In the lab, Nd2(C4H4O4)2(C2O4)·2H2O (P-1) shows a volume of 10.14 Å³/atom (291 K, diffraction).
Q: What does r2SCAN+rVV10 give for Nd2(C4H4O4)2(C2O4)·2H2O [P-1]?
A: The V/N is 9.7 Å3/atom.

Task: estimate the r2SCAN+rVV10 result for Ta2Ni3Ga [P63/mmc].
Answer: V/N 13.1 Å3/atom

Task: estimate the DFT (PBEsol) result for LiYGe [P-62m].
Answer: V/N 19.8 Å3/atom

Task: estimate the r2SCAN meta-GGA result for AgHg2InSe4 [Cm].
Answer: V/N 28.8 Å3/atom